Calculated properties

| formula | symmetry | case | experiment | method | result |
|---|---|---|---|---|---|
| B₂NAs | P-4m2 | -2% biaxial strain in the (001) plane | - | r2SCAN | elastic strain energy 11.56 meV per atom; half-trace of the in-plane stress tensor (compression negative) -9.817 GPa |
| zinc-blende ZnSe | F-43m | +2% biaxial strain in the (110) plane | unstrained ZnSe (F-43m): volume 22.55 Å³/atom (diffraction) | Stillinger-Weber (force field) | V/N 23.3 Å^3/atom |
| D022 TaAl₃ | - | - | volume 15.75 Å³/atom (293 K, diffraction) | SevenNet-l3i5 (machine-learned potential) | V/N 16.0 Å^3/atom |
| rhombohedral Sb | - | +1% uniaxial strain along [1-100] | - | PBEsol | mean ρ0 × λ over crystal directions 68.82 10⁻¹⁶ Ω m²; elastic strain energy 0.539 meV per atom; uniaxial stress σ (positive in tension) 0.570 GPa |